Simulation summary

| crystal | symmetry | case | theory | remark | result | observed |
|---|---|---|---|---|---|---|
| ZnNi2O4 | I41/a | - | PBE+U | - | net magnetic moment μ 0.29 μ_B/atom | - |
| Hf3Pt | P63/mmc | at 5 GPa | optB88-vdW | - | density of states within about 0.2 eV of the Fermi energy 1.008 states/eV per atom | - |
| ZrTaCoSi2 | I-4m2 | - | GGA-PBE | - | density of states within about 0.2 eV of the Fermi energy 0.663 states/eV per atom; spin polarisation near the Fermi level -1.67 %; maximum atom-resolved spin moment 1.123 Bohr magnetons | - |
| InAlO3 | R-3c | - | GGA-PBEsol | - | lattice constant a 5.182 Å; cell length c 12.84 Å; crystallographic density Dx 6.331 g/cm^3; average nearest-neighbor distance 1.943 Å | - |
| LN-type zinc tin trioxide | - | - | rigid-ion Morse (force field) | - | total energy with respect to the Cm structure -259.1 meV atom⁻¹ | - |
| MgMn6Sn6 | P6/mmm | -1.5% biaxial strain in the (0001) plane | GGA-PBEsol | - | lattice constant a 5.282 Å; cell length c 8.858 Å; crystallographic density Dx 8.272 g/cm^3; average nearest-neighbor distance 2.683 Å; shortest Mn–X distance (X in the first shell) 2.641 Å; maximum first-shell bond length around manganese 2.718 Å | unstrained MgMn6Sn6 (P6/mmm): a = 5.52, c = 9.043 Å (powder XRD) |
| Al3GaN4 | P3m1 | +3% shear strain between [1-100] and [0001] | HSE06@PBE | - | computed VBM–CBM gap 4.43 eV | Al3GaN4 (alloy, P63mc): band gap 5.2 eV (film, doped, 295 K, photoluminescence) |
| B2NP | P-6m2 | - | DFT-LDA | without LO-TO splitting | top zone-centre optical mode 1380 cm-1 | - |
| Cd3ZnSe4 | Pm | - | r²SCAN | - | E_form -0.76 eV/atom | - |
| lithium hexafluorophosphate | R-3 | +1% biaxial strain in the (0001) plane | GGA-PBEsol | - | average volume per atom 10.7 Å3/atom | - |
| rhombohedral KNbO3 | R3m | - | PET-MAD-S 1.6 (machine-learned potential) | without LO-TO splitting | top zone-centre optical mode 568 cm-1 | highest zone-centre phonon 600 cm⁻¹ (A1(TO) frequency) |
| Bi3SbSe3Te3 | Cm | +1% biaxial strain in the (001) plane | MACE-MPA-0 (machine-learned potential) | - | elastic strain energy 0.656 meV atom⁻¹; average of the two in-plane principal stresses (tension taken as positive) 0.307 GPa | - |
| SnSb2O6 | R3 | R3 order with 80% unlike pairs | r²SCAN | - | computed VBM–CBM gap 1.81 eV | - |
| half-Heusler YPdBi | F-43m | - | GGA-PBE | - | lattice constant a 6.721 Å; crystallographic density Dx 8.845 g/cm^3; average nearest-neighbor distance 2.910 Å; shortest Bi–X distance (X in the first shell) 2.910 Å; maximum first-shell bond length around bismuth 2.910 Å | a = 6.63 Å (half-Heusler (MgAgAs type), single crystal, X-ray diffraction) |
| orthorhombic perovskite strontium zirconium trioxide | Pnma | -0.75% uniaxial strain along [010] | GGA-PBEsol | - | lattice constant a 5.824 Å; b 8.101 Å; cell length c 5.771 Å; crystallographic density Dx 5.533 g/cm^3; average nearest-neighbor distance 2.168 Å; shortest Zr–X distance (X in the first shell) 2.081 Å | SrZrO3 (perovskite, Pnma): a = 4.101 Å (on the paper's own axes); unstrained SrZrO3 (Pnma): density 5.48 g/cm³ |
| zincblende boron monophosphide | - | +0.75% biaxial strain in the (001) plane | GGA-PBE | - | low-frequency dielectric constant 9.3 | unstrained BP (F-43m): static permittivity 11 |
| GeHfCSn | P3m1 | - | PET-OMat-S (machine-learned potential) | - | average volume per atom 19.9 Å3/atom | - |
| MnFeNi2 | Cmmm | +1.2% biaxial strain in the (100) plane | PET-OMat-S (machine-learned potential) | - | average volume per atom 11.7 Å3/atom | - |
| ReB2-type RuB2 | P63/mmc | - | GGA-PBEsol | - | crystallographic density Dx 7.753 g/cm^3; average nearest-neighbor distance 1.957 Å; lattice constant a 2.896 Å; cell length c 7.235 Å; average distance from the Ru site to its 8 nearest neighbors 2.196 Å | RuB2 (Pmmn): density 7.567 g/cm³ (X-ray) |
| Cd3GaN | Pm-3m | - | GGA-PBE | - | crystallographic density Dx 6.941 g/cm^3; average nearest-neighbor distance 2.519 Å; lattice constant a 4.653 Å; average distance from the Cd site to its 2 nearest neighbors 2.326 Å | - |
| Co2CdZnO4 | Cm | - | GGA-PBE | not the ground state | average distance from the Co site to its 4 nearest neighbors 2.003 Å | - |
| RuCoNiSi6 | P3m1 | -2.25% uniaxial strain along [0001] | vdW-DF-C09 | - | computed VBM–CBM gap 0.00 eV | - |
| Sn2Ge5Se7 | C2/m | -2% uniaxial strain along [001] | SevenNet-l3i5 (machine-learned potential) | - | average volume per atom 24.2 Å3/atom | - |
| AuIn2Sn2 | C2/c | - | PET-OMat-S (machine-learned potential) | - | E_form -0.12 eV/atom | - |